Computed values

| Compound | Symmetry | Case | Theory | Remark | Work function [eV] | expt. |
|---|---|---|---|---|---|---|
| ZrTi3 | P63/mmc | (0001) surface, 9.4 Å film | GGA-PBEsol | - | 4.4 | - |
| Hf3TiC4 | R-3m | (11-20) surface, 8.0 Å film | GGA-PBE | - | 3.7 | - |
| NiCoSi4(10-10) slab | R-3m | 5.4-Å-thick slab | GGA-PBEsol | - | 4.8 | - |
| Ni2YSi2(100) slab | I4/mmm | 7.9-Å-thick slab | GGA-PBEsol | - | 4.3 | - |
| fcc titanium(111) slab | - | 4.7-Å-thick slab | GGA-PBE | - | 4.3 | Ti (P63/mmc): work function = 4.1 eV (polycrystal, preferred literature value) |
| molybdenum(IV) telluride (MoTe2) | - | antimony replacing tellurium (Sb_Te) in a sheet, x_Sb = 7.14% | GGA-PBE | doubtful | 4.8 | - |
| TiHfSi4(110) slab | F222 | 8.5-Å-thick slab | GGA-PBE | - | 4.1 | - |
| TaTiSi2(11-20) slab | P-6m2 | 7.3-Å-thick slab | GGA-PBE | - | 3.2 | - |
| rocksalt lanthanum monoarsenide(110) slab | - | 10.9-Å-thick slab | GGA-PBE | - | 3.3 | - |
| C54 titanium digermanide(001) slab | Fddd | 13.1-Å-thick slab | GGA-PBEsol | - | 4.1 | - |
| In3Pd2(10-10) slab | P-3m1 | 12.0-Å-thick slab | optB86b-vdW | - | 4.5 | - |
| graphite (C) | P63/mmc | sheet, 1 layer | rev-vdW-DF2 | doubtful | 4.4 | C (graphene, P63/mmc): work function = 4.34 eV (monolayer, film) |
| Ta3BrCl7 | - | ultrathin sheet | DFT-LDA | doubtful | 4.2 | - |
| Sn4Ge3(001) slab | C2/m | 18.5-Å-thick slab | GGA-PBE | - | 4.2 | - |
| tantalum(IV) selenide (TaSe2) | - | chlorine replacing selenium (Cl_Se) in a sheet, x_Cl = 12.5% | GGA-PBEsol | doubtful | 5.3 | - |
| L10 ZnNi(110) slab | P4/mmm | 5.8-Å-thick slab | WC | - | 4.5 | - |
| MnP-type nickel monogermanide(001) slab | - | 8.8-Å-thick slab | GGA-PBEsol | - | 4.6 | - |
| ZrHfSi2(010) slab | Pmc2_1 | 15.9-Å-thick slab | GGA-PBE | - | 3.9 | - |
| alpha-Sn | Fd-3m | (001) surface, 19.9 Å film, hydrogen-capped | DFT-LDA | - | 4.7 | - |
| Al2AgCo | - | (110)-oriented film, ca. 8 Å thick, in the ordered crystal's own setting | GGA-PBE | - | 4.7 | - |
| ZrHf5N6(10-10) slab | P-62m | 14.2-Å-thick slab | r2SCAN meta-GGA | - | 4.2 | - |
| tetragonal molybdenum(IV) oxide(001) slab | - | 7.9-Å-thick slab | GGA-PBEsol | - | 4.0 | MoO2 (P21/c): work function = 5.9 eV (photoemission spectroscopy) |
| SnZrSe2Te2 | Pm | ultrathin sheet, N = 2 layers | GGA-PBEsol | doubtful | 5.4 | - |
| marcasite-type chromium diantimonide(001) slab | - | 6.3-Å-thick slab | r2SCAN meta-GGA | not the ground state | 4.3 | - |